RhCu in I4₁/amd by DFT (PBEsol) => lowest optical phonon at the zone centre (negative if imaginary) 163.9 cm⁻¹, resistivity from phonons at 300 K (in the basal plane) 18.54 μΩ cm, resistivity from phonons at 300 K (along c) 32.20 μΩ cm, electron-phonon coupling constant λ 0.306, electrons' mean free path at 300 K 5.103 nm
V₂Al in I4/mmm by r2SCAN meta-GGA => volume 14.0 Å³ per atom
Al2B in P-3m1 by DFT-LDA => formation energy 0.00 eV per atom
TiNi₅ in Cmmm, uniaxial [001] strain of -3% by HSE06 hybrid DFT => lowest optical phonon at the zone centre (negative if imaginary) 156.7 cm⁻¹
FeNbO4 in Pnc2 by DFT (PBEsol) (remark: not the ground state) => magnetic moment 0.83 μB per atom
RbNaZn₂P₂ in P3̄m1 by DFT (PBEsol) => volume 22.4 Å³ per atom
SrPd₂Sn₂ in I4/mmm by rev-vdW-DF2 => volume 24.8 Å³ per atom
ScBiO₄ in Cmmm by HSE06 hybrid DFT => calculated smallest direct gap 1.749 eV
SnO₂ in C2/m by DFT (PBEsol) => static dielectric constant 9.0; vs experiment: SnO2 (cassiterite, P42/mnm): static permittivity 14 (natural mineral grains)
AlB2-type VB₂, uniaxial [0001] strain of +3% by HSE06 hybrid DFT => calculated band gap 0.00 eV; vs experiment: unstrained VB2 (P6/mmm): band gap 0 eV (a metal, no gap)
ZnSnO₃ in Amm2 by revTPSS => formation energy -1.33 eV per atom
CdZn₂Te₃ in Cmc2₁ by DFT (PBEsol) => lowest optical phonon at the zone centre (negative if imaginary) 29.03 cm⁻¹